When CaSnO2S in P4/mmm is calculated with MACE-MPA-0 (machine-learned potential), the volume is 17.1 Å³ per atom.
When halite (NaCl) is calculated with PBEsol+SOC, the volume is 22.0 Å³ per atom. As measured, it has a volume of 22.43 Å³/atom (298 K, diffraction).
When AuLiO in Fddd, orthorhombic is calculated with r2SCAN meta-GGA, the formation energy is -0.99 eV per atom.
We ran DFT (PBE) on Al$_2$In$_2$As$_2$SbP in P1, triclinic (P1 ordering, 56% unlike pairs) and found that its volume is 27.2 Å³ per atom.
We ran DFT (PBEsol) on TaVSe5 in I4mm and found that its formation energy is -0.17 eV per atom.
We ran DFT (PBEsol) on TiZrSiGe in Pmmm, orthorhombic and found that its volume is 16.5 Å³ per atom.
We ran DFT-LDA on 1T-TaSe2 in P-3m1 and found that its volume is 20.5 Å³ per atom. In experiments on TaSe2 (P63/mmc), the volume is 21.58 Å³/atom (diffraction).
When Mn$_2$Ba$_2$OSe$_2$F$_2$ in I4/mmm, tetragonal (without spin polarization) is calculated with DFT (PBEsol), the energy relative to the ferromagnetic start is 836.8 meV per Mn atom.
When WVC$_2$ in Pmm2, orthorhombic (biaxial ε$_∥$ = -3%, (001) plane) is calculated with r2SCAN meta-GGA, the calculated band gap is 0.00 eV.
We ran GW (G0W0@PBE) on Zn$_3$S$_2$Se in P3m1, trigonal and found that its calculated smallest direct gap is 2.412 eV.
When Ni$_6$Pt$_3$Fe$_2$Mn in Pmm2, orthorhombic (strained +1.5% in shear between [001] and [100]) is calculated with DFT (PBE), the density of states within about 0.4 eV of the Fermi level is 0.844 states/eV per atom, the spin polarisation near the Fermi level is -33.48 % and the largest spin moment on one atom is 3.436 μB.
When Sn$_3$Zr$_5$O in P6$_3$/mcm, hexagonal (strained +4.5% in shear between [0001] and [1$\bar{1}$00]) is calculated with DFT-LDA, the calculated band gap is 0.00 eV.
When ordered Hf$_{0.25}$Zr$_{0.75}$O$_2$ in Amm2, orthorhombic (uniaxial strain ∥ [001]: -4.5%) is calculated with DFT (PBE), the longest distance from Hf to its first shell of neighbours is 2.086 Å and the mean transverse strain is 0.498 %.
When cubic double perovskite NbYBa$_2$O$_6$ is calculated with DFT-LDA, the volume is 14.5 Å³ per atom. Experimentally, it has a volume of 14.99 Å³/atom (diffraction).
We ran DFT-LDA on wurtzite CdSe in P63mc (at 6 GPa) and found that its change in volume is -8.135 %.
We ran r2SCAN meta-GGA on CdGa2O4 in I-4 and found that its elastic Debye temperature is 316.5 K.
We ran PBE+D3(BJ) on Pb$_2$CGe in P$\bar{4}$m2, tetragonal and found that its bulk modulus is 50 GPa.
When WTaCN in R3m, rhombohedral is calculated with DFT (PBEsol), the volume is 10.7 Å³ per atom.
We ran DFT-LDA on Zr12MnCoTe4 in P-62m (+2% biaxial strain in the (0001) plane) and found that its volume is 20.5 Å³ per atom.
When CoNiAl2 in Fm-3m is calculated with EAM (force field) (remark: without LO-TO splitting), the highest zone-center phonon frequency is 283 cm⁻¹.
When BaPbZr2O6 in P4/mmm (-1% biaxial strain in the (001) plane) is calculated with DFT-LDA, the volume is 13.9 Å³ per atom.
We ran MACE-MPA-0 (machine-learned potential) on Nb$_3$HfO$_8$ in Immm, orthorhombic (biaxial ε$_∥$ = +3.6%, (010) plane) and found that its energy relative to the unstrained cell is 40.78 meV/atom and its mean in-plane stress, positive in tension is 14.00 GPa.
When Nb$_2$CGe in R$\bar{3}$m, rhombohedral is calculated with DFT-LDA, the density of states within about 0.2 eV of the Fermi level is 0.595 states/eV per atom and the mean Fermi velocity is 4.818 10⁵ m/s.
We ran revPBE on WC in Fm$\bar{3}$m, cubic (remark: doubtful: it includes the strain energy of another functional's geometry) and found that its energy relative to the WC type structure is 443.6 meV/atom.
We ran DFT (PBEsol) on ordered Si$_{0.5}$Sn$_{0.5}$ in Pmma, orthorhombic (biaxial ε$_∥$ = -3.6%, (100) plane) (remark: without LO-TO splitting) and found that its highest zone-center phonon frequency is 403 cm⁻¹.
When Bi4AsO4Br in C2/m (at 0.5 GPa) is calculated with DFT (PBE), the volume is 19.8 Å³ per atom.
When Cd2AsBr in P3m1 (on the lattice of Cd2AsCl) is calculated with AM05, the lowest optical phonon at the zone centre (negative if imaginary) is 34.10 cm⁻¹.
When LuH$_2$Cl in P6/mmm, hexagonal is calculated with DFT (PBE), the volume is 15.5 Å³ per atom.
When NbScSi$_2$ in Pmn2$_1$, orthorhombic (biaxial ε$_∥$ = -2.4%, (010) plane) is calculated with DFT (PBEsol), the lowest optical phonon at the zone centre (negative if imaginary) is 161.7 cm⁻¹.
We ran DFT (PBEsol) on Au$_2$Ba in P6/mmm, hexagonal and found that its volume is 27.2 Å³ per atom. In experiments on it, the volume is 27.44 Å³/atom (diffraction).
We ran DFT (PBE) on GaInAs$_2$N$_4$ in P3m1, trigonal and found that its elastic constant C33 is 171.3 GPa, its elastic constant C44 is 51.92 GPa and its Poisson's ratio (Hill average) is 0.386.
We ran DFT (PBEsol) on MoTiN$_2$ in P$\bar{3}$m1, trigonal and found that its density of states within about 0.4 eV of the Fermi level is 0.396 states/eV per atom.